Computed values

silver aluminum diselenide (space group P-4m2) was studied in r2SCAN meta-GGA, where its lattice constant a equals 3.940 Å and its lattice constant c equals 6.336 Å.
A gallium substitutional on tin in SnSi5C6 (space group Pmm2) (substitution level 1/6) was studied in r2SCAN meta-GGA, where its lattice constant a equals 3.131 Å, its lattice constant b equals 9.489 Å, its lattice constant c equals 4.469 Å, its mean distance from the doped site to its 4 nearest neighbours equals 2.034 Å and its change in volume per atom equals -0.778 %.
An indium substitutional on magnesium in MgSnPAs (space group I2_12_12_1) (substitution level 1/10) was studied in r2SCAN meta-GGA, where its lattice constant a equals 5.970 Å, its lattice constant b equals 6.032 Å, its lattice constant c equals 11.81 Å, its mean distance from the doped site to its 4 nearest neighbours equals 2.623 Å and its change in volume per atom equals 1.105 %.
A nitrogen substitutional on oxygen (next to 2 La and 3 Y) in LaY4LuO9 (space group Cm) (substitution level 1/27) was studied in r2SCAN meta-GGA, where its lattice constant a equals 13.94 Å, its lattice constant b equals 3.538 Å, its lattice constant c equals 8.676 Å and its change in volume per atom equals 0.254 %.
Within r2SCAN meta-GGA, Si5CGe4 (space group I-4) is found to have a lattice constant a of 8.344 Å, a lattice constant c of 5.303 Å, a density of 3.985 g/cm³, a mean distance to the nearest neighbour of 2.157 Å and a mean distance from Si to its nearest neighbour of 2.030 Å.
An aluminum substitutional on zinc (site 1 of 4) in Ti3NbZn8 (space group P3m1) (substitution level 1/24) was studied in r2SCAN meta-GGA, where its lattice constant a equals 5.035 Å, its lattice constant c equals 8.082 Å, its mean distance from the doped site to its 6 nearest neighbours equals 2.547 Å and its change in volume per atom equals 0.230 %.
Within r2SCAN meta-GGA, B2 YZn (space group Pm-3m) is found to have a lattice constant a of 3.566 Å. In experiments on it, a = 3.577 Å.
Within r2SCAN meta-GGA, an arsenic substitutional on tin (next to 1 Bi and 5 Sb) in Sn5BiSb4 (space group Fmmm) (substitution level 1/15) is found to have a lattice constant a of 6.145 Å, a lattice constant b of 6.200 Å, a lattice constant c of 30.89 Å and a change in volume per atom of 0.018 %.
Within r2SCAN meta-GGA, a titanium substitutional on tin in delta-AuSn (space group P6_3/mmc) (25% Ti doping) is found to have a lattice constant a of 4.286 Å, a lattice constant c of 5.503 Å, a mean distance from the doped site to its 6 nearest neighbours of 2.805 Å and a change in volume per atom of -5.012 %.
Within DFT (PBEsol), LiErNiSn (space group F-43m) is found to have a lattice constant a of 6.458 Å, a density of 8.671 g/cm³, a mean distance to the nearest neighbour of 2.796 Å and a mean distance from Er to its 8 nearest neighbours of 2.796 Å.
A bismuth substitutional on magnesium (6-fold site) in ordered inverse spinel magnesium orthotitanate (substitution level 1/8) was studied in r2SCAN meta-GGA, where its lattice constant a equals 6.089 Å, its lattice constant c equals 8.564 Å, its mean distance from the doped site to its 6 nearest neighbours equals 2.313 Å and its change in volume per atom equals 5.978 %.
TiPd2Au4 (space group C2/m) was studied in r2SCAN meta-GGA, where its lattice constant a equals 9.167 Å, its lattice constant b equals 3.921 Å and its lattice constant c equals 6.423 Å.